Calculated properties

According to DFT (PBE), HfNbSi2O8 [I-4m2] has a density of 5.781 g/cm³, a mean distance to the nearest neighbour of 1.721 Å, a lattice constant a of 6.626 Å, a lattice constant c of 5.960 Å and a mean distance from the Nb site to its 8 nearest neighbours of 2.180 Å. At the DFT (PBEsol) level, Mg2Cd2HgS5 [R3m] (-1.5% uniaxial strain along [0001]) shows an energy relative to the unstrained cell of 1.144 meV/atom and a uniaxial stress, positive in tension of -0.974 GPa. According to DFT (PBEsol), CsAu3Se2 [P-3m1] has a lattice constant a of 6.154 Å, a lattice constant c of 5.415 Å, a density of 8.245 g/cm³, a mean distance to the nearest neighbour of 2.655 Å, a shortest distance from Au to its first shell of neighbours of 2.446 Å and a longest distance from Au to its first shell of neighbours of 2.446 Å. In the lab, it shows a = 6.281 Å (single crystal, single-crystal diffraction). At the DFT (PBE) level, Be₂AlN₂Cl [P6̄m2, hexagonal] (remark: doubtful) shows a mean electron effective mass of 0.57 electron masses.